First-principles data

Q: What does r2SCAN meta-GGA give for NaCl-type CuCl (remark: doubtful: it includes the strain energy of another functional's geometry)?
A: The energy relative to the wurtzite structure is 110.1 meV/atom.

Task: estimate the LAK result for Pb2SbVO6 (space group Pmm2).
Answer: net magnetic moment 0.10 μB per atom

Q: What does DFT-LDA give for Ag2MnGeTe4 (space group I-42m) (remark: not the ground state)?
A: The net magnetic moment is 0.57 μB per atom.

Task: estimate the r2SCAN meta-GGA result for Mn3Sn (space group P63/mmc) (+1.6% biaxial strain in the (0001) plane) (remark: doubtful).
Answer: density of states within about 0.2 eV of the Fermi level 0.916 states/eV per atom and spin polarisation near the Fermi level -21.49 %

Q: What does GGA-PBE give for cubic PtK2Br6 (+2.4% shear deformation between [110] and [001])?
A: The computed smallest direct gap is 1.169 eV.

Task: estimate the BLYP result for trigonal Bi2SrO6 (space group P-31m) (ε_[0001] = +3%, uniaxial).
Answer: computed band gap 0.64 eV
When unstrained Bi2SrO6 (P-31m) is measured, the optical gap is 2.0 eV (diffuse reflectance).

Task: estimate the GGA-PBEsol result for orthorhombic Nb2AsP (space group Imm2) (ε_biax = +1.6% in the (001) plane).
Answer: volume 16.6 Å³ per atom

Q: What does GGA-PBEsol give for NaCl-type CeSb?
A: The mean Fermi velocity is 0.715 10⁵ m/s and the largest spin moment on one atom is 0.692 μB.
In the lab, it shows an ordered moment of 2.06 μB (NaCl structure, for Ce).

Task: estimate the PET-OMat-S+D3(BJ) (machine-learned potential) result for rhombohedral Fe2BiLaO6 (space group R3) ((11-20) plane strained biaxially by -4.5%, remaining dimensions unchanged).
Answer: energy relative to the unstrained cell 38.17 meV/atom and mean in-plane stress, positive in tension -6.227 GPa

Q: What does GGA-PBEsol give for monoclinic FeBiSc2O6 (space group Cm) (ε_biax = +1% in the (001) plane)?
A: The longest distance from Sc to its first shell of neighbours is 2.098 Å and the strain normal to the (001) plane is -0.627 %.

Task: estimate the SevenNet-0+D3(BJ) (machine-learned potential) result for orthorhombic Sb2O3 (space group Pccn).
Answer: volume 16.2 Å³ per atom
As measured, it has a volume of 16.56 Å³/atom (diffraction).

Q: What does r2SCAN meta-GGA give for face-centered cubic Co?
A: The elastic Debye temperature is 524.6 K.
Experiment gives it a Debye temperature of 410 K (cubic).

Task: estimate the GW (G₀W₀@PBEsol) result for tetragonal Hf2PbBaO6 (space group P4/mmm) (at a pressure of 5 GPa).
Answer: computed smallest direct gap 4.373 eV

Q: What does SevenNet-l3i5+D3(BJ) (machine-learned potential) give for hexagonal YCs2AsSe (space group P-6m2) (ε_biax = +2% in the (0001) plane)?
A: The volume is 45.2 Å³ per atom.

Q: What does non-SCC DFTB (tight binding) give for beta-Si3N4 (ε_biax = -0.8% in the (10-10) plane)?
A: The volume is 10.4 Å³ per atom.
As measured, unstrained Si3N4 (P63/m) has a volume of 10.39 Å³/atom (150 K, diffraction).

Task: estimate the AM05 result for trigonal Mo3Ta3C4Si2 (space group P-3m1).
Answer: density of states within about 0.4 eV of the Fermi level 0.538 states/eV per atom